DFT results

## Ca5 Cu2 N6 (space group I4/mmm, tetragonal)
DFT (r2SCAN) results
formation energy: -0.63 eV/atom

## Cs2TlAlH6 (space group Fm-3m)
PBE0 results
formation energy: -0.15 eV/atom

## Mo1 O6 V2 (space group P2_1/c, monoclinic)
r²SCAN+U results
formation energy: -2.32 eV/atom

## DyMg (space group Pm-3m)
DFT-PBE results
formation energy: -0.08 eV/atom

## Mg2 P2 Zn1 (space group P3m1, trigonal)
LAK results
formation energy: -0.61 eV/atom

## molybdenum trifluoride (space group P6_3/mcm, hexagonal)
r²SCAN+U results
formation energy: -2.59 eV/atom

## K1 O1 Rb1 (space group Pnma, orthorhombic)
r²SCAN+rVV10 results
formation energy: -1.17 eV/atom

## Ni2Al2Si (space group P3m1)
DFT (r2SCAN) results
formation energy: -0.60 eV/atom

## γ-stannous fluoride
r²SCAN+rVV10 results
formation energy: -2.43 eV/atom
measured: SnF2 (C2/c): formation enthalpy -648.5 kJ/mol (298.15 K)

## TlPdSb2O8 (space group P-1)
DFT (r2SCAN) results
formation energy: -1.11 eV/atom

## Mo2MnB3 (space group Cmcm)
DFT (r2SCAN) results
formation energy: -0.48 eV/atom

## Pt1 Si1 V1 (space group Pnma, orthorhombic)
DFT (r2SCAN) results
formation energy: -0.79 eV/atom

## Li11Si2B3 (space group Cmmm)
DFT-PBE results
formation energy: -0.10 eV/atom

## Cs1 Pb1 Pt3 (space group Cmcm, orthorhombic), nonmagnetic calculation
DFT (r2SCAN) results
formation energy: -0.18 eV/atom

## Be1 Li1 N1 (space group Pnma, orthorhombic)
hybrid DFT (HSE06) results
formation energy: -0.83 eV/atom

## carbon dioxide (space group P-3m1, trigonal)
r²SCAN+D4 results
formation energy: -1.32 eV/atom

## SrCuGe3 (space group I4mm)
DFT (r2SCAN) results
formation energy: -0.34 eV/atom

## Ag1 Cu1 S4 Sc2 (space group P3m1, trigonal)
HSEsol results
formation energy: -1.48 eV/atom

## Au2 In1 Sn3 (space group Pn-3m, cubic)
DFT (r2SCAN) results
formation energy: -0.11 eV/atom

## cubic boron nitride
r²SCANh results
formation energy: -1.35 eV/atom
measured: formation enthalpy -266.9 kJ/mol (powder, 298.15 K, fluorine bomb calorimetry)

## β-cesium tin iodide
r²SCAN+rVV10 results
formation energy: -1.05 eV/atom

## strontium nitride hydride (space group R-3m, rhombohedral)
r²SCANh results
formation energy: -0.75 eV/atom

## Ag1 Hg1 O4 V1 (space group Cmcm, orthorhombic)
DFT (r2SCAN) results
formation energy: -1.43 eV/atom

## Ca4Ru2P (space group C2)
DFT (r2SCAN) results
formation energy: -0.18 eV/atom

## Ce1 F6 K2 (space group P-3m1, trigonal)
DFT (r2SCAN) results
formation energy: -3.57 eV/atom

## lithium calcium germanate (space group I-42m, tetragonal)
DFT (r2SCAN) results
formation energy: -2.45 eV/atom

## Al1 Be4 Ti4 (space group Immm, orthorhombic)
DFT (r2SCAN) results
formation energy: -0.21 eV/atom

## Li8 O6 Pt1 (space group R-3, rhombohedral)
r²SCAN+rVV10 results
formation energy: -1.82 eV/atom

## rutile (titanium dioxide), nonmagnetic calculation
DFT-PBE results
formation energy: -3.02 eV/atom
measured: TiO2 (rutile, P42/mnm): formation enthalpy -944 kJ/mol, or -3.261 eV/atom (298 K)

## Ge1 Li4 Mn3 P2 (space group P4mm, tetragonal)
DFT (r2SCAN) results
formation energy: -0.60 eV/atom

## Cu1 La1 S3 Sn1 (space group Cmcm, orthorhombic)
DFT-PBEsol results
formation energy: -1.12 eV/atom

## Al1 B4 O12 Sc3 (space group R32, rhombohedral)
DFT-PBE results
formation energy: -2.82 eV/atom